Simulation summary

When LaTiAl2O6 (R32) (at a pressure of 7.5 GPa) is calculated with LAK, the density of states within about 0.2 eV of the Fermi energy is 0.251 states/eV per atom, the spin polarisation near the Fermi level is 100 % and the max. atomic spin moment ms is 0.971 μ_B.
When MgSiO3 (Pnma) is calculated with HSE06@PBE, the calculated minimum direct band gap is 7.494 eV. In experiments on MgSiO3 (enstatite, Pbca), the band gap is 8.8 eV (300 K, normal-incidence specular reflectance).
We ran r2SCAN+rVV10 on ordered W0.5Mo0.5S1.5Se0.5 (Cm) (under biaxial strain of +1.5% in the (100) plane) and found that its average electron effective mass is 0.52 m0.
When brookite (titanium(IV) oxide) is calculated with PBEsol, the G_Hill is 85.37 GPa, the E_VRH is 225.8 GPa, the Poisson's ratio (Hill) is 0.323, the vL (polycrystal) is 8.855 km/s and the isotropic aggregate VS is 4.532 km/s. In experiments on TiO2 (P42/mnm), the shear modulus is 111.6 GPa (Hill average of measured elastic constants). In experiments on TiO2 (rutile, P42/mnm), the Young's modulus is 277 GPa, the Poisson's ratio is 0.28, the longitudinal speed of sound is 9.4 km/s (average value) and the transverse speed of sound is 5.14 km/s (polycrystal).